Q: What does LDA give for the (010) facet of monoclinic VMo2 [P2_1/m, monoclinic] (10.9-Å-thick slab)?
A: The calculated band gap is 0.00 eV.

Task: estimate the LDA result for a free-standing 2D crystal of trigonal ScInSnF6 [P3, trigonal] (2L).
Answer: calculated band gap 2.30 eV

Task: estimate the sX-LDA result for the (100) facet of orthorhombic CdHgS2 [Pna2_1, orthorhombic] (14.3-Å-thick slab).
Answer: calculated band gap 1.45 eV

Task: estimate the HSE06 result for the (311) facet of cubic Ag [Fm-3m, cubic] (7.3-Å-thick slab).
Answer: calculated band gap 0.00 eV
In experiments on bulk Ag (Fm-3m), the band gap is 0 eV (a metal, no gap).

Task: estimate the HSE06 result for Ta3In [P4/mmm].
Answer: calculated band gap 0.00 eV

Task: estimate the HSE06 result for tetragonal CsSn2Br5 [I4/mcm, tetragonal].
Answer: calculated band gap 3.21 eV
In the lab, it shows an optical gap of 3.3 eV (powder, diffuse reflectance).

Q: What does HSE06 give for the (110) facet of tetragonal MgLa3Al2 [P4/mmm, tetragonal] (7.9-Å-thick slab)?
A: The calculated band gap is 0.00 eV.

Task: estimate the HISS result for the (001) facet of orthorhombic YGeBi [Cmcm, orthorhombic] (12.4-Å-thick slab).
Answer: calculated band gap 0.00 eV

Task: estimate the r2SCAN+SOC result for the (110) facet of cubic LaN2 [Fm-3m, cubic] (8.1-Å-thick slab).
Answer: calculated band gap 0.00 eV

Q: What does HSEsol give for the (100) facet of orthorhombic V4Pd [Fmmm, orthorhombic] (10.7-Å-thick slab)?
A: The calculated band gap is 0.00 eV.

Task: estimate the r2SCAN+D3(BJ) result for a sheet of BiTeCl [P63mc] (2 layers).
Answer: calculated band gap 1.27 eV
In the lab, BiTeCl (P63mc) shows a band gap of 0.77 eV (an absorption edge that doping may raise slightly, at 5 K, by infrared transmission, on thin flakes).

Q: What does r2SCAN give for rhombohedral MgSc4AgZn2 [R-3m, rhombohedral]?
A: The calculated band gap is 0.00 eV.